Calculated properties

| compound | symmetry | system | method | remark | result | measured |
|---|---|---|---|---|---|---|
| ordered GeSe0.25S1.75 | - | sheet | PBE | - | hole effective mass (harmonic mean over directions) 0.375 m0 | - |
| AlBN2 | P-4m2, no. 115 | under biaxial strain of -1% in the (100) plane | PBE | doubtful | hole effective mass (harmonic mean over directions) 0.741 m0 | - |
| SiO2 (silicon dioxide) | C2/c, no. 15 | -0.75% axial strain in the [100] direction | Tersoff (force field) | - | strain energy per atom 0.194 meV/atom; axial stress under uniaxial loading (tensile positive) -0.508 GPa | - |
| Mo3Ni | Pm-3m | - | MACE-MPA-0 (machine-learned potential) | - | cell volume per atom 14.4 A^3/atom | - |
| CsInO2 | P63/mmc | at 16 GPa | PBEsol | - | dilatation ΔV/V -11.83 % | - |
| ordered WS0.25Te1.75 | P3m1, no. 156 | - | rev-vdW-DF2 | doubtful | lattice parameter c 27.82 Å | - |
| Sn7Ge3Si6 | Pm | - | r2SCAN | - | lattice constant a 7.334 Å; unit-cell parameter b 4.178 Å; lattice parameter c 13.95 Å; crystallographic density Dx 4.730 g/cm3; mean nearest-neighbour (NN) spacing 2.528 Å; β angle of the conventional unit cell 90.19 deg | - |
| Ge2SbAsTe5 | P3m1 | -0.5% biaxial strain in the (0001) plane | PBE0@PBE | doubtful: the step to a band edge, which was taken from another method's bands, may not hold here | computed minimum direct band gap 0.974 eV | - |
| LiF (lithium fluoride) | - | +0.8% axial strain in the [001] direction | LDA | doubtful | hole effective mass (harmonic mean over directions) 2.485 m0 | - |
| TaZn2 | Fd-3m | - | optB88-vdW | - | cell volume per atom 14.9 A^3/atom | - |
| intermetallic Hf2Au | I4/mmm, no. 139 | under biaxial strain of +1.5% in the (001) plane | LDA | - | density of states within about 0.2 eV of the Fermi energy 0.396 states/eV per atom; avg. Fermi velocity vF 4.579 10⁵ m/s | - |
| intermetallic MnNiBi2 | P-3m1, no. 164 | - | PBE | - | density of states within about 0.2 eV of the Fermi energy 0.691 states/eV per atom; spin polarization near the Fermi level -31.16 %; maximum local spin moment 3.670 μB | - |
| BiSb3S6 | - | sheet | PBE | - | computed energy band gap 0.84 eV | - |
| rocksalt silver(I) bromide | Fm-3m, no. 225 | under biaxial strain of -0.5% in the (111) plane | PW91 | doubtful | hole effective mass (harmonic mean over directions) 0.570 m0 | unstrained AgBr (Fm-3m): hole mass = 1.71 m_e (single crystal, polaron mass; one of two values from band anisotropy, cyclotron resonance) |
| intermetallic HfTlAlBi2 | P-4m2, no. 115 | under biaxial strain of -0.8% in the (100) plane | PBEsol | - | computed energy band gap 0.00 eV | - |
| TiSi3C4 | Pmm2 | - | GFN1-xTB (tight binding) | - | computed energy band gap 0.00 eV | - |
| ZnO (zinc(II) oxide) | - | -1.5% axial strain in the [11-20] direction | Tersoff (force field) | - | cell volume per atom 11.7 A^3/atom | unstrained ZnO (P63mc): volume = 11.80 Å³/atom (diffraction) |
| intermetallic FeCoNi2 | Pmm2, no. 25 | -1% axial strain in the [001] direction | PBE | - | cell volume per atom 11.1 A^3/atom | - |
| C (carbon) | - | sheet | PBE | - | lowest zone-center optical phonon frequency (negative if imaginary) 870.6 cm-1 | - |
| ordered Mo0.5W0.5N | P-6m2, no. 187 | P-6m2-type order, 8% pairs of dissimilar atoms | LAK | - | density of states within about 0.4 eV of the Fermi energy 0.551 states/eV per atom | - |
| PbZnF4 (lead zinc fluoride) | Cmc21, no. 36 | - | PBEsol | - | formation energy per atom -2.31 eV/atom | - |
| Co3PtSi4 (cobalt platinum silicide) | R3, no. 146 | - | RPBE | - | density of states within about 0.2 eV of the Fermi energy 0.431 states/eV per atom | - |
| Ca6PSbCl6 | P4/mmm, no. 123 | - | HSE06@PBE | - | computed energy band gap 2.82 eV | - |
| Ni2CuSb (nickel copper antimonide) | Fm-3m, no. 225 | - | PET-OMat-S (machine-learned potential) | - | K0 146 GPa | - |